formula  symmetry  case  functional  remark  average volume per atom [Å^3/atom]  measured
Al2N2NbW3  P3m1  -  DFT (r2SCAN)  -  13.1  -
Sn2Ge3Se5  Immm  -  DFT-PBEsol  -  23.4  -
chalcopyrite CuInTe2  -  under biaxial strain of +2% in the (001) plane  hybrid DFT (HSE06)  -  31.0  unstrained CuInTe2 (I-42d): volume 29.33 Å³/atom (diffraction)
GeMn  P6/mmm  opposite spins on successive (0001) layers  DFT-PBEsol  -  14.4  -
Fe7Mn3Ni2Pd2  P4mm  -  DFT-PBEsol  doubtful  11.3  -
TiNb2Ga3  Cmmm  -  DFT (r2SCAN)  -  16.0  -
ScAuAl  P-62c  -0.8% biaxial strain in the (10-10) plane  hybrid DFT (HSE06)  -  18.3  -
CrNb10  C2/m  -  hybrid DFT (HSE06)  -  17.3  -
Ti2FeCo2  Immm  -1% uniaxial strain along [001]  DFT-PBEsol  -  12.7  -
C8H4As2  P21/c  -  r2SCAN+D3(BJ)  -  14.8  -
W3Au  Pm-3n  -0.8% uniaxial strain along [111]  DFT-PBEsol  -  15.8  -
SSeTe8Zn10  C222  -  PET-OMat-S (machine-learned potential)  -  27.9  -
SSe3SnTi  Pm  -  rVV10  -  24.6  -
Sn4H6Cl10Si4  P-1  -  rVV10  -  24.4  -
InGa5P2Sb4  P3m1  -0.75% biaxial strain in the (0001) plane  SOGGA  -  25.9  -
BGe2Mn6  P-62m  uniaxial strain ∥ [11-20]: +0.5%  DFT (r2SCAN)  -  12.8  -
ZrW3Si2  Fmm2  -  SOGGA11  -  15.7  -
BrCd2Cl3O4Pb4  P1  under biaxial strain of -1.5% in the (010) plane  r2SCAN+rVV10  -  21.4  -
As2Ca4CdMgP2  Cm  under biaxial strain of -0.5% in the (001) plane  DFT (r2SCAN)  -  24.5  -
HgPb2Se3SnTe  Pm  -  DFT (r2SCAN)  -  29.3  -
Cd4SSe2Te  R3m  -  hybrid DFT (HSE06)  -  23.5  -
CuSbTe2  Cmmm  -  WC  -  24.7  -
Zr2TiCu3  P4/mmm  -  hybrid DFT (HSE06)  -  16.6  -
TaTi  P4/nmm  +3% biaxial strain in the (100) plane  WC  -  17.6  -
AuCu5  P-62m  -  DFT-PBEsol  -  12.4  -
BIn3N2P2  P3m1  under biaxial strain of -3.6% in the (0001) plane  MS1  -  16.3  -
Al4As3BSb2  Cm  -  MACE-MPA-0 (machine-learned potential)  -  23.4  -
Ti2VCr2N5  R3m  -  SevenNet-l3i5 (machine-learned potential)  -  9.2  -
beta-OPb  Pbcm  -  rev-vdW-DF2  -  19.7  volume 19.22 Å³/atom (diffraction)
CCl3F3Ge  C2/m  -  r2SCAN+D3(BJ)  -  21.7  -
CO2  Cmce  at 0.5 gigapascals  r2SCAN+rVV10  doubtful  13.0  CO2 (Pa-3) at ambient pressure: volume 14.82 Å³/atom (150 K, diffraction)
GePt2Si3Ti4  Amm2  -  DFT (r2SCAN)  -  14.9  -